At the PET-OMat-S (machine-learned potential) level, Na2AgInSe2 (space group P-6m2) shows an elastic tensor component C11 of 48.97 GPa, an elastic tensor component C12 of 48.80 GPa, an elastic tensor component C13 of 19.03 GPa, an elastic tensor component C33 of 23.74 GPa and an elastic tensor component C44 of 9.74 GPa. As measured, unstrained CuSbS2 (orthorhombic chalcostibite, Pnma) has a smallest direct gap of 1.41 eV (powder, UV-VIS-NIR diffuse reflectance). At the r2SCAN+rVV10 level, chalcostibite CuSbS2 (space group Pnma) (+0.5% uniaxial strain along [001]) shows a calculated lowest direct band-gap energy E_dir of 1.062 eV. According to GGA-PBEsol, GaCoCuSc (space group F-43m) (remark: without LO-TO splitting) has a highest Γ-point phonon frequency of 275 cm^-1. At the GGA-PBEsol level, Pb2Co2ScCa (space group P-3m1) shows an elastic tensor component C33 of 86.11 GPa, an elastic tensor component C44 of 36.46 GPa, a Poisson's ratio ν_H in the Hill approximation of 0.267, a polycrystalline longitudinal sound velocity of 3.788 km s⁻¹, an isotropic aggregate V_S of 2.138 km s⁻¹ and a Debye temperature Θ_D from the average sound velocity of 259.0 K.